Calculated properties

Calculations on Ge4Li3Rh8Zn in I4/mmm with r2SCAN (remark: without LO-TO splitting) yield a highest phonon wavenumber at q = 0 (without LO–TO splitting) of 436 1/cm.
With PBEsol, we obtain for Cs2I6Po in Fm-3m (+4.5% biaxial strain in the (110) plane) an average volume per atom of 47.8 Å^3/atom. When unstrained Cs2I6Po (Fm-3m) is measured, the volume is 45.52 Å³/atom (diffraction).
With MACE-MPA-0 (machine-learned potential), we obtain for NbSi4C5 in R3m (remark: without LO-TO splitting) a highest phonon wavenumber at q = 0 (without LO–TO splitting) of 831 1/cm.
Calculations on AlCu2GaY in I4mm with SevenNet-l3i5 (machine-learned potential) yield a bulk modulus B of 85 GPa.
With r2SCAN, we obtain for Ni3Se4Tl2 in Fmmm (remark: doubtful: it includes the strain energy of another functional's geometry) a ΔE_f of -0.36 eV per atom.
With PBEsol, we obtain for W8Re in I4/mmm a calculated electronic band gap of 0.00 eV.
Calculations on O8Ti2VW in P2/m with PBEsol yield a ΔE_f of -2.68 eV per atom.
Calculations on GeNiPdY2 in Imm2 with PET-OMat-S (machine-learned potential) yield a ΔE_f of -0.76 eV per atom.